First-principles data

CdPSbSn (Cc, #9); PBEsol; Voigt–Reuss–Hill shear modulus 22.65 GPa; E_VRH 59.25 GPa; Hill-averaged Poisson ratio 0.308
Mg2Se3TeZn2 (Cm, #8); HSE06; calculated VBM–CBM gap 1.9 eV
Cl3FrTl (R-3, #148); r2SCAN; calculated largest eigenvalue gap in the neighborhood of the Fermi level 1.554 eV; calculated occupied-unoccupied gap 1.372 eV
Hf2SSe5Ti (P3m1, #156); rVV10; average DOS within approximately ±0.4 eV of the Fermi level 0.210 states/eV per atom
Co4Fe5Ge (C2/m, #12), (100) slab, 11.5 Å thick layer; r2SCAN; electron work function 4.3 eV
portlandite CaH2O2, neutral Ca vacancy, 45-atom cell, μi = μi(pure element); SCAN (remark: doubtful: it includes the strain energy of another functional's geometry); E_f 11.1 eV
AlN2SiTi4 (P-6m2, #187), (11-20) slab, 4.4 Å thick layer; PBEsol; average DOS within approximately ±0.2 eV of the Fermi level 0.748 states/eV per atom
MgSb2Sr2 (Cmc2_1, #36), (100) slab, 7.1 Å thick layer; HSE06; CBM depth below vacuum 3.3 eV
AuInSb (P3m1, #156), (11-20) slab, 12.2 Å thick layer; HSEsol (remark: doubtful: it includes the strain energy of another functional's geometry); γ_surf 0.6 J/m2
Co7Nb2, (001) thin film, roughly 12 Å in thickness, outermost Co sites occupied by Cu; PBEsol; mean nearest-neighbour (NN) spacing 2.397 Å; distance between the outermost atomic planes 10.07 Å; shortest interatomic distance between a substituted site and the remainder of the film 2.476 Å
Ga4Ir2Sc (R-3m, #166), (0001) slab, 20.7 Å thick layer; LDA (remark: doubtful: it includes the strain energy of another functional's geometry); γ_surf 1.6 J/m2
IrY3 (Pnma, #62), (100) slab, 3.6 Å thick layer; LDA; calculated VBM–CBM gap 0.0 eV [experiment: bulk IrY3 (Pnma): band gap = 0 eV (metallic, no gap)]